Simulation summary

According to GGA-PBEsol, tetragonal ZrNb2CN2 (I4/mmm) has an elastic constant C33 of 685.4 GPa, an elastic constant C44 of 116.5 GPa, a Drude plasma energy (mean over directions) of 7.396 eV, a Drude plasma energy (in the basal plane) of 8.383 eV, a Drude plasma energy (along c) of 4.852 eV and a resistivity times mean free path, ρλ (mean over directions) of 7.265 10⁻¹⁶ Ω m². At the GGA-PBEsol level, rhombohedral InAlN2 (R-3m) shows an elastic constant C33 of 469.2 GPa, an elastic constant C44 of 121.4 GPa, a Poisson's ratio (Hill average) of 0.241, a longitudinal speed of sound in a polycrystal of 7.635 km/s, a transverse speed of sound in a polycrystal of 4.462 km/s and an elastic Debye temperature of 674.5 K. According to GGA-PBEsol, rhombohedral RbYS2 (R-3m) has an elastic constant C33 of 83.37 GPa, an elastic constant C44 of 28.24 GPa, a Poisson's ratio (Hill average) of 0.243, a longitudinal speed of sound in a polycrystal of 4.760 km/s, a transverse speed of sound in a polycrystal of 2.774 km/s and an elastic Debye temperature of 307.6 K. At the r²SCAN level, tetragonal ScInN2 (P4/mmm) shows an elastic constant C33 of 316.0 GPa, an elastic constant C44 of 140.6 GPa, a Poisson's ratio (Hill average) of 0.236, a longitudinal speed of sound in a polycrystal of 7.548 km/s, a transverse speed of sound in a polycrystal of 4.434 km/s and an elastic Debye temperature of 637.1 K. According to GGA-PBEsol, tetragonal KHF2 has an elastic constant C33 of 48.61 GPa, an elastic constant C44 of 11.19 GPa, a Poisson's ratio (Hill average) of 0.280, a longitudinal speed of sound in a polycrystal of 4.489 km/s, a transverse speed of sound in a polycrystal of 2.480 km/s and an elastic Debye temperature of 347.5 K. At the GGA-PBEsol level, ScInAlN3 (P3m1) (+3% uniaxial strain along [0001]) shows an elastic constant C33 of 426.4 GPa, an elastic constant C44 of 91.03 GPa, an energy relative to the unstrained cell of 11.71 meV/atom, a uniaxial stress, positive in tension of 12.02 GPa, a Poisson's ratio (Hill average) of 0.251 and a longitudinal speed of sound in a polycrystal of 7.763 km/s. At the GGA-PBEsol level, rhombohedral InGaN2 (R3m) (uniaxially strained by +0.5% along [0001]) shows an elastic constant C33 of 318.0 GPa, an elastic constant C44 of 58.89 GPa, an energy relative to the unstrained cell of 0.214 meV/atom, a uniaxial stress, positive in tension of 1.352 GPa, a Poisson's ratio (Hill average) of 0.301 and a longitudinal speed of sound in a polycrystal of 6.125 km/s. At the GGA-PBEsol level, OsO2 (P42/mnm) shows an elastic constant C33 of 692.7 GPa, an elastic constant C44 of 103.3 GPa and a Poisson's ratio (Hill average) of 0.363. At the GGA-PBEsol level, tetragonal TiMoC (I4_1md) shows an elastic constant C33 of 290.2 GPa, an elastic constant C44 of 98.65 GPa, a Drude plasma energy (mean over directions) of 3.024 eV, a Drude plasma energy (in the basal plane) of 3.286 eV, a Drude plasma energy (along c) of 2.416 eV and a resistivity times mean free path, ρλ (mean over directions) of 13.62 10⁻¹⁶ Ω m². According to GGA-PBEsol, tetragonal YB2C2 (P4/mbm) has an elastic constant C33 of 227.5 GPa, an elastic constant C44 of 94.72 GPa, a Poisson's ratio (Hill average) of 0.212, a longitudinal speed of sound in a polycrystal of 8.999 km/s, a transverse speed of sound in a polycrystal of 5.442 km/s and an elastic Debye temperature of 832.1 K. In experiments on it, the Debye temperature is 680 K (polycrystal, calorimetric, T^3 term of the heat capacity). At the GGA-PBEsol level, hexagonal Mg3Be (P6_3/mmc) shows an elastic constant C33 of 98.82 GPa, an elastic constant C44 of 23.39 GPa, a highest zone-centre vibration of the computed cell of 321.9 cm⁻¹, a Poisson's ratio (Hill average) of 0.276, a longitudinal speed of sound in a polycrystal of 6.663 km/s and a transverse speed of sound in a polycrystal of 3.705 km/s. According to GGA-PBEsol, tetragonal PbTiO3 (biaxial ε_∥ = -2%, (001) plane) has an elastic constant C33 of 46.61 GPa, an elastic constant C44 of 47.93 GPa, an energy relative to the unstrained cell of 2.948 meV/atom, a mean in-plane stress, positive in tension of -1.952 GPa, a Poisson's ratio (Hill average) of 0.267 and a longitudinal speed of sound in a polycrystal of 4.085 km/s. Experiment gives unstrained PbTiO3 (perovskite, P4mm) a Poisson's ratio of 0.2 (ceramic, approximate). Experiment gives unstrained PbTiO3 (tetragonal, P4mm) a C33 of 66 GPa and a C44 of 69 GPa. At the GGA-PBEsol level, tetragonal Ti2Mo2CN (I-4m2) shows an elastic constant C33 of 233.3 GPa, an elastic constant C44 of 90.80 GPa, a Drude plasma energy (mean over directions) of 3.408 eV, a Drude plasma energy (in the basal plane) of 3.511 eV, a Drude plasma energy (along c) of 3.191 eV and a resistivity times mean free path, ρλ (mean over directions) of 11.02 10⁻¹⁶ Ω m². According to GGA-PBEsol, Ta3W3Al2 (R32) has an elastic constant C33 of 341.4 GPa, an elastic constant C44 of 122.2 GPa, a Poisson's ratio (Hill average) of 0.303, a longitudinal speed of sound in a polycrystal of 4.929 km/s, a transverse speed of sound in a polycrystal of 2.619 km/s and an elastic Debye temperature of 345.2 K. At the GGA-PBEsol level, α-GeTe (R3m) (+0.75% biaxial strain in the (0001) plane) shows an elastic constant C33 of 55.89 GPa, an elastic constant C44 of 35.84 GPa, an energy relative to the unstrained cell of 0.912 meV/atom, a mean in-plane stress, positive in tension of 0.740 GPa, a Poisson's ratio (Hill average) of 0.206 and a longitudinal speed of sound in a polycrystal of 3.656 km/s. Measurements on unstrained GeTe (R3m) find a Poisson's ratio of 0.27 (resonant ultrasound spectroscopy at room temperature) and a longitudinal speed of sound of 3.3 km/s (polycrystal, resonant ultrasound spectroscopy). At the GGA-PBEsol level, layered LiRhO2 shows an elastic constant C33 of 162.4 GPa, an elastic constant C44 of 34.56 GPa, a Poisson's ratio (Hill average) of 0.328, a longitudinal speed of sound in a polycrystal of 5.596 km/s, a transverse speed of sound in a polycrystal of 2.830 km/s and an elastic Debye temperature of 449.1 K. At the GGA-PBEsol level, hexagonal MoSiC2 (P6_3mc) shows an elastic constant C33 of 453.8 GPa, an elastic constant C44 of 76.05 GPa, a Poisson's ratio (Hill average) of 0.303, a longitudinal speed of sound in a polycrystal of 8.194 km/s, a transverse speed of sound in a polycrystal of 4.356 km/s and an elastic Debye temperature of 642.4 K. According to GGA-PBEsol, TiMoCo6 (P-6m2) has an elastic constant C33 of 527.2 GPa, an elastic constant C44 of 124.7 GPa, a Poisson's ratio (Hill average) of 0.277, a longitudinal speed of sound in a polycrystal of 6.988 km/s, a transverse speed of sound in a polycrystal of 3.883 km/s and an elastic Debye temperature of 578.6 K. At the GGA-PBEsol level, tetragonal HfMoSi4 (P4/mmm) shows an elastic constant C33 of 354.6 GPa, an elastic constant C44 of 181.8 GPa, a Drude plasma energy (mean over directions) of 4.787 eV, a Drude plasma energy (in the basal plane) of 5.369 eV, a Drude plasma energy (along c) of 3.329 eV and a resistivity times mean free path, ρλ (mean over directions) of 15.52 10⁻¹⁶ Ω m². At the GGA-PBEsol level, hexagonal TaWCo6 (P-6m2) shows an elastic constant C33 of 558.3 GPa, an elastic constant C44 of 131.8 GPa, a Poisson's ratio (Hill average) of 0.284, a longitudinal speed of sound in a polycrystal of 6.124 km/s, a transverse speed of sound in a polycrystal of 3.363 km/s and an elastic Debye temperature of 496.9 K. According to GGA-PBEsol, CuAu-ordered GaAlN2 (biaxial ε_∥ = -1%, (001) plane) has an elastic constant C33 of 296.0 GPa, an elastic constant C44 of 161.7 GPa, an energy relative to the unstrained cell of 2.065 meV/atom, a Poisson's ratio (Hill average) of 0.269, a longitudinal speed of sound in a polycrystal of 8.575 km/s and a transverse speed of sound in a polycrystal of 4.821 km/s. At the GGA-PBEsol level, In2AlSb3 (I-4m2) shows an elastic constant C33 of 65.98 GPa, an elastic constant C44 of 29.97 GPa, a Poisson's ratio (Hill average) of 0.285, a Vickers hardness (empirical estimate) of 3.508 GPa, a longitudinal speed of sound in a polycrystal of 3.833 km/s and a transverse speed of sound in a polycrystal of 2.103 km/s. At the GGA-PBEsol level, tetragonal Ti2MoCN2 (I4mm) shows an elastic constant C33 of 568.5 GPa, an elastic constant C44 of 135.0 GPa, a Drude plasma energy (mean over directions) of 6.404 eV, a Drude plasma energy (in the basal plane) of 7.588 eV, a Drude plasma energy (along c) of 2.808 eV and a resistivity times mean free path, ρλ (mean over directions) of 7.635 10⁻¹⁶ Ω m². At the GGA-PBEsol level, rhombohedral KYS2 (R-3m) shows an elastic constant C33 of 77.48 GPa, an elastic constant C44 of 28.72 GPa, a Poisson's ratio (Hill average) of 0.237, a longitudinal speed of sound in a polycrystal of 5.232 km/s, a transverse speed of sound in a polycrystal of 3.073 km/s and an elastic Debye temperature of 346.6 K. According to GGA-PBEsol, tetragonal Ag2CuIn (I-4m2) has an elastic constant C33 of 126.3 GPa, an elastic constant C44 of 49.09 GPa, a Drude plasma energy (mean over directions) of 8.735 eV, a Drude plasma energy (in the basal plane) of 8.774 eV, a Drude plasma energy (along c) of 8.656 eV and a resistivity times mean free path, ρλ (mean over directions) of 8.408 10⁻¹⁶ Ω m². According to GGA-PBEsol, rhombohedral K4CdSb2 (R-3m) has an elastic constant C33 of 34.10 GPa, an elastic constant C44 of 3.21 GPa, a Poisson's ratio (Hill average) of 0.305, a longitudinal speed of sound in a polycrystal of 2.792 km/s, a transverse speed of sound in a polycrystal of 1.479 km/s and an elastic Debye temperature of 140.5 K. At the GGA-PBEsol level, trigonal Al4As3Sb (P3m1) shows an elastic constant C33 of 136.6 GPa, an elastic constant C44 of 27.83 GPa, a Poisson's ratio (Hill average) of 0.277, a Vickers hardness (empirical estimate) of 5.231 GPa, a longitudinal speed of sound in a polycrystal of 5.390 km/s and a transverse speed of sound in a polycrystal of 2.996 km/s. According to GGA-PBEsol, α-MgH2 (P4_2/mnm) has an elastic constant C33 of 131.6 GPa, an elastic constant C44 of 36.44 GPa, a Poisson's ratio (Hill average) of 0.239, a longitudinal speed of sound in a polycrystal of 8.091 km/s, a transverse speed of sound in a polycrystal of 4.740 km/s and an elastic Debye temperature of 725.5 K. According to GGA-PBEsol, AlHfCN (R3m) has an elastic constant C33 of 476.0 GPa, an elastic constant C44 of 79.89 GPa, a Poisson's ratio (Hill average) of 0.294, a longitudinal speed of sound in a polycrystal of 6.453 km/s, a transverse speed of sound in a polycrystal of 3.486 km/s and an elastic Debye temperature of 526.9 K. At the GGA-PBEsol level, rutile SnO2 (P4_2/mnm) (P = 8 GPa) shows an elastic constant C33 of 449.3 GPa, an elastic constant C44 of 94.45 GPa and a Poisson's ratio (Hill average) of 0.368. In the lab, SnO2 (P42/mnm) at ambient pressure shows a C33 of 449 GPa (single crystal, ultrasonic pulse superposition), a C44 of 103.7 GPa (single crystal) and a Poisson's ratio of 0.291 (polycrystal, 293 K). According to GGA-PBEsol, tetragonal Zn2SeTe (P-4m2) has an elastic constant C33 of 76.65 GPa, an elastic constant C44 of 34.42 GPa, a Poisson's ratio (Hill average) of 0.303, a longitudinal speed of sound in a polycrystal of 4.040 km/s, a transverse speed of sound in a polycrystal of 2.147 km/s and an elastic Debye temperature of 243.8 K. According to r2SCAN+rVV10, cristobalite-type BAsO4 (I-4) has an elastic constant C33 of 123.2 GPa, an elastic constant C44 of 57.08 GPa, a Poisson's ratio (Hill average) of 0.196, a longitudinal speed of sound in a polycrystal of 5.700 km/s, a transverse speed of sound in a polycrystal of 3.504 km/s and an elastic Debye temperature of 514.0 K.